Compound & Space group & Case & Theory & Result & measured \\
\hline
AlGa$_{2}$Ni$_{2}$Li$_{2}$ (0001) surface & R$\bar{3}$m & spin-unpolarized & DFT (r2SCAN) & specific surface energy 0.73 J m⁻² & - \\
Zr$_{6}$C$_{5}$As$_{2}$ & R$\bar{3}$m & - & DFT (r2SCAN) & ρ 6.65 g/cm^3; cohesion energy 6.89 eV per atom; electronic density of states at the Fermi level N(E$_{F}$) 0.185 per eV per atom & - \\
Zr$_{2}$MgO$_{5}$ & Cmcm & - & DFT (r2SCAN) & computed minimum direct energy gap 5.01 eV & - \\
FeNaRb$_{2}$F$_{6}$ & Fm$\bar{3}$m & - & r2SCAN+U & magnetization M 0.00 Bohr magnetons per atom & - \\
GaIn$_{2}$ScO$_{6}$ & R3 & - & DFT (r2SCAN) & bulk modulus B 187 GPa & - \\
SrCaScTaO6 & Pc & - & DFT (r2SCAN) & bulk modulus B 165 GPa & - \\
Ru$_{4}$PbTl$_{3}$O$_{14}$ & R$\bar{3}$m & - & DFT (r2SCAN) & average volume per atom 12.3 Å³ per atom & - \\
AlGaSe$_{3}$ (10$\bar{1}$0) surface & P31c & - & r2SCAN+rVV10 & specific surface energy 0.63 J m⁻² & - \\
Li2W5S12 & P2 & - & r2SCAN+rVV10 & rigidity modulus 17 GPa; modulus of elasticity in tension 44 GPa & - \\
FeMn$_{2}$Ge & F$\bar{4}$3m & - & DFT (r2SCAN) & magnetization M 0.00 Bohr magnetons per atom & - \\
Al$_{2}$SiO (01$\bar{1}$2) surface & R$\bar{3}$m & - & DFT (r2SCAN) & work function φ 4.54 eV & - \\
ZnGdRbSe$_{3}$ & Cmcm & - & r2SCAN+rVV10 & bulk modulus B 29 GPa & - \\
BaGe$_{3}$O$_{7}$ & P2$_{1}$ & - & hybrid DFT (HSE06) & average volume per atom 16.6 Å³ per atom & - \\
Ni$_{13}$Ta$_{3}$Ti$_{2}$Te$_{2}$ & P$\bar{4}$m2 & - & DFT (r2SCAN) & magnetization M 0.00 Bohr magnetons per atom & - \\
Zn$_{5}$CuRh$_{4}$ & P4/m & - & DFT (r2SCAN) & magnetization M 0.00 Bohr magnetons per atom & - \\
CdOHCl & P6$_{3}$mc & - & r2SCAN+rVV10 & electron DOS mass 0.32 mₑ; hole DOS mass 8.54 mₑ; minimum energy separation to the next conduction band for states near the CBM 1.97 eV; electron effective mass in the lightest direction 0.32 mₑ; largest principal value of the conduction-band effective mass tensor 0.33 mₑ; splitting between the spin-up and spin-down conduction band minima 0.00 eV & - \\
TiZrC$_{2}$ & R$\bar{3}$m & - & r2SCAN, with faces that a learned potential relaxed and DFT didn't & nanoparticle formation energy ΔE$_{f}$ at a size of 5 nm, using slab models relaxed only with a machine-learned interatomic potential -0.709 eV per atom & - \\
Al$_{2}$Au$_{2}$Sr & P4/nmm & - & DFT (r2SCAN) & magnetization M 0.00 Bohr magnetons per atom & - \\
In3Se2 & R-3m & (10-17) surface & r2SCAN+rVV10 & work function φ 4.64 eV & - \\
SrCoSi & P4/nmm & - & r2SCAN+rVV10, harmonic & lowest optical phonon frequency ω$_{opt}$(Γ) in r2SCAN (< 0 if imaginary) 95 cm⁻¹; ω$_{max}$(Γ) (r2SCAN, no LO-TO splitting) 403 cm⁻¹; lowest cell-doubling phonon frequency (r2SCAN, negative if imaginary) 27 cm⁻¹; frequency of the most unstable phonon mode from r2SCAN (negative, or 0 if all modes are stable) 0 cm⁻¹; highest r2SCAN phonon frequency 403 cm⁻¹; mean phonon wavenumber at the r²SCAN level 221 cm⁻¹ & - \\
In$_{3}$Pd$_{4}$Ge & R3 & - & DFT-PBEsol & enthalpy of formation -0.52 eV per atom & - \\
alpha-AlAgO$_{2}$ & - & - & hybrid DFT (HSE06) & computed energy gap 2.80 eV & band gap 3.2 eV (3-layer polytype, powder, diffuse reflectance) \\
ZnHf(BO3)2 & R-3 & - & r2SCANh & magnetization M 0.00 Bohr magnetons per atom & - \\
InAg$_{2}$Pt$_{5}$ & P4/mmm & - & DFT (r2SCAN) & ρ 16.72 g/cm^3; energy above the convex hull of competing phases 75 meV per atom; cohesion energy 4.73 eV per atom; electronic density of states at the Fermi level N(E$_{F}$) 0.80 per eV per atom & - \\